First-principles data

Crystal	Symmetry	Case	Method	Remark	Result	observed
Ge1 Si1 Ti1 V1	Pmmm, orthorhombic	m/n superlattice, m = 2, n = 2	DFT-r2SCAN	-	mean interatomic distance between germanium and its 12 nearest neighbouring atoms 2.776 angstrom	-
C15 HfV2	-	-	PET-OMat-S (machine-learned potential)	-	volume per atom 16.3 Å³/atom	volume = 16.87 Å³/atom (diffraction)
S2 Se1 Te1 Zn4	P-4m2, tetragonal	m/n superlattice, m = 1, n = 1	SevenNet-l3i5 (machine-learned potential)	-	VRH shear modulus G 21.19 GPa; VRH-averaged elastic modulus E 56.81 GPa; second-order elastic constant C11 90.93 GPa; second-order elastic constant C12 33.74 GPa; second-order elastic constant C13 51.20 GPa; second-order elastic constant C33 80.03 GPa	-
rock-salt BaSe	Fm-3m	-	DFT-PBEsol	-	volume per atom 35.5 Å³/atom	volume = 35.94 Å³/atom (diffraction)
Ni1 Pt1 Se2	-	2D slab	rSCAN	doubtful	vacuum work function 5.32 eV	-
Be2 Ge1 Nb1 Si1 Y1	P3m1, trigonal	m/n superlattice, m = 1, n = 1	WC	doubtful: it includes the strain energy of another functional's geometry	ΔH_f -0.56 eV/atom	-
Si2 Ta1 Y1	Pmc21, orthorhombic	-	DFT-PBE	-	volume per atom 17.9 Å³/atom	-
As1 Br1 Zn2	-	2D slab, bilayer, one layer rotated by 180°, Br directly above As	PBE+D3	doubtful	valence band maximum below the vacuum level 4.09 eV	-
C1 Ge1 Si6 Sn4	Pm, monoclinic	m/n superlattice, m = 1, n = 1	LAK	doubtful: it includes the strain energy of another functional's geometry	ΔH_f 0.37 eV/atom	-
GaAlSbAs	Cm	2 + 2 superlattice	HSE06@PBE	-	calculated band gap 1.24 eV	-
C2 Ni1 Y1	Amm2, orthorhombic	-	DFT-PBE	-	ρ_calc 5.817 g/cm3; avg. NN distance r_NN 1.830 angstrom; a-axis length 3.614 angstrom; b-axis length 4.516 angstrom; lattice parameter c 6.003 angstrom; mean interatomic distance between yttrium and its 14 nearest neighbouring atoms 2.790 angstrom	a = 3.572, b = 4.507, c = 6.032 Å (single crystal, 320 K, single-crystal X-ray diffraction, on the paper's own axes)
Ge1 Si1 W1	Pmmn, orthorhombic	m/n superlattice, m = 2, n = 2	DFT-r2SCAN	doubtful: it includes the strain energy of another functional's geometry	ΔH_f -0.07 eV/atom	-